Simulation summary

Al1 Bi1 O6 Y2 (space group Cmc2_1, #36) | r2SCAN | volume per atom: 13.8 Å³ per atom
spinel CdIn2Se4 | r2SCAN | volume per atom: 26.7 Å³ per atom
LiPdAl2 (space group Fm-3m) | PBE | volume per atom: 14.2 Å³ per atom [measured: volume 13.81 Å³/atom (diffraction)]
Cr1 Hf2 Mn2 N5 (space group P2_1/m, #11) | r2SCAN+rVV10 | volume per atom: 10.8 Å³ per atom
KLaF4 (space group I41/amd) | r2SCANh | volume per atom: 16.9 Å³ per atom
Ag1 K2 P1 (space group Cmcm, #63) | HSEsol | volume per atom: 27.5 Å³ per atom [measured: volume 28.14 Å³/atom (diffraction)]
Cu1 Eu1 Gd1 Te3 (space group Cmcm, #63) | PBE | volume per atom: 29.8 Å³ per atom
Au2 Hg1 In3 (space group Pn-3m, #224) | r2SCAN | volume per atom: 23.6 Å³ per atom
Li2Mg8Sn5 (space group Imm2) | PBE | volume per atom: 26.0 Å³ per atom
La2C (space group R-3m) | r2SCAN+rVV10 | volume per atom: 27.6 Å³ per atom
B1 C1 Nb1 V1 (space group Cmcm, #63) | r2SCAN | volume per atom: 10.3 Å³ per atom
ScMn6Sn6 (space group P6/mmm) | r2SCAN | volume per atom: 19.0 Å³ per atom